Computed values

- orthorhombic Li2NiCuO4 in Imma, #74: SevenNet-0 (machine-learned potential) energy difference ΔE with respect to the I-4m2 phase 15.40 meV atom⁻¹
- CdZn2S3 in I-4m2, +1% biaxial strain in the (001) plane: PBE+D3(BJ) volume per atom 21.5 Å³/atom
- 4H-Ag in P63/mmc, #194, -0.75% axial strain in the [1-100] direction: SCC-DFTB (tight binding) volume per atom 19.3 Å³/atom [measured: unstrained Ag (P63/mmc): volume = 18.04 Å³/atom (diffraction)]
- tetragonal LiInO2 in I41/amd, #141, under biaxial strain of +1.2% in the (001) plane: RPBE E_strain 1.656 meV atom⁻¹, average in-plane stress (tensile positive) 1.868 GPa